First-principles data

| Crystal | Space group | System | Functional | Calculated band gap [eV] | measured |
|---|---|---|---|---|---|
| SnMgSTe | Amm2 | - | LDA | 0.00 | - |
| Ta3N5 | Cmcm | - | r2SCAN | 1.58 | - |
| Bi₂Ba₂O₇ | C2/m | -3.6% biaxial strain parallel to (010) | r2SCAN | 1.51 | - |
| ZnMgO₂ | C2/m | +3% biaxial strain parallel to (001) | WC | 1.86 | Mg0.5Zn0.5O (alloy): band gap = 4.5 eV (film) |
| NbTaK₂O₆ | Cm | uniaxial ε_[001] = +2%, ε⊥ = 0 | HSE06 | 3.47 | unstrained KTa0.5Nb0.5O3 (alloy): band gap = 3.6 eV |
| β-Cr2N | P-31m | -1.6% uniaxial strain along [0001] | PBEsol+DMFT | 0.00 | unstrained Cr2N (P-31m): band gap = 0 eV (metallic, no gap) |
| TiSc₂N₃ | I4/mmm | - | PBEsol+DMFT | 0.00 | - |
| HgZnSSe | P3m1 | -3% biaxial strain parallel to (101̄0) | HSE06 | 1.23 | - |
| 4H-zinc sulphide | P6₃mc | -0.5% biaxial strain parallel to (112̄0) | DD-PBE0 | 3.34 | unstrained ZnS (4H, P63mc): band gap = 3.85 eV |
| Si2S3 | R-3 | on the lattice of Ge2S3 | HSE06 | 0.99 | - |
| HgZn₂S₂Te | I4̄m2 | pressure: 6 GPa | DD-r2SCANH | 1.58 | - |
| SnTi₂Ca₂O₈ | C2/m | +3% strain applied along the [001] axis | HSE06 | 4.70 | - |
| Au₃K₂CsSb₂ | R3̄m | - | HSE12 | 1.70 | - |
| Mg4Zn3CdSe8 | C2 | - | TM | 2.05 | - |
| Al₅Nb | R32 | - | LAK | 0.00 | - |
| ZrCdN₂ | I4₁/amd | - | DD-RSH-CAM | 1.40 | - |
| Sn2Si5C | I-4 | - | PBEsol | 0.22 | - |
| TiMnSb | P4/nmm | +3.38% shear strain between [001] and [100] | LAK | 0.00 | - |
| InPd₂Pt₃ | Fddd | -2% biaxial strain parallel to (001) | PBEsol | 0.00 | - |
| ZrHfPb₂O₆ | P4/mmm | same cell size and shape as Pb₂HfTiO₆ | DD-r2SCANH | 3.77 | - |
| zinc-blende BeSe | F-43m | -1% biaxial strain in the (111) plane | GLLB-SC | 4.08 | unstrained BeSe (F-43m): band gap = 4.2 eV |
| GaNiMg | I4mm | same cell size and shape as MgPdGa | LDA | 0.00 | - |
| Al₄N₂AsSb | Pmm2 | -1% biaxial strain parallel to (100) | HSE06 | 0.00 | - |
| MoOBrCl₃ | P1 | - | MVS | 1.20 | - |
| tetradymite-type Bi₂Te₂Se | - | +1.5% strain applied along the [11̄00] axis | HSE06+D3 | 0.56 | unstrained Bi2Te2Se (kawazulite, rhombohedral tetradymite-type, R-3m): band gap = 0.28 eV (295 K, infrared transmission) |
| Ga2S3 | Cm | - | HSE06 | 2.61 | Ga2S3 (Cc): band gap = 3.4 eV |
| HgSrF₄ | Cmcm | - | r2SCAN | 2.09 | - |
| Ni₆SnMn | P4/mmm | - | PBEsol | 0.00 | - |
| CaYSe2 | R-3m | +4.5% biaxial strain in the (0001) plane | HSE06 | 0.00 | - |
| Ag₂BaGeSSe₃ | Cm | - | HSE06 | 1.16 | - |
| gamma-In₄Cu₉ | - | pressure: 2.5 GPa | OFR2 | 0.00 | - |
| CoC₆N₆H₃ (hydrogen hexacyanocobaltate(III)) | P3̄1m | - | PBEsol | 4.42 | - |